Calculated properties

Within PBEsol, ScInGa2O6 (Cm) (+3% biaxial strain in the (001) plane, other dimensions held) (remark: doubtful) is found to have a hole conductivity effective mass (directional harmonic mean) of 4.828 m₀ and an energy relative to the unstrained structure of 19.97 meV atom⁻¹.
NbTi3Si2Ge2 (Pmmm) was studied in PBE, where its enthalpy of formation equals -0.43 eV/atom.
Sc2In3Al3N8 (Cmm2) was studied in LDA, where its volume equals 12.9 Å3/atom.
SnI4 (P-43m) was studied in rev-vdW-DF2 (remark: without LO-TO splitting), where its maximum zone-center phonon frequency (no LO-TO splitting) equals 191 cm^-1.
AlSbO4 (P3121) was studied in PBE, where its electron effective mass equals 0.51 m₀.
MnP-type PtSi was studied in LDA, where its volume equals 14.8 Å3/atom. Experimentally, PtSi (Pnma) has a volume of 14.95 Å³/atom (diffraction).
Within vdW-DF-cx, Ti2V3MoN6 (P3m1) is found to have an enthalpy of formation of -1.53 eV/atom.
α-MoB2 (P6/mmm) was studied in PBEsol, where its volume equals 8.6 Å3/atom. In the lab, MoB2 (P6/mmm) shows a volume of 8.36 Å³/atom (diffraction).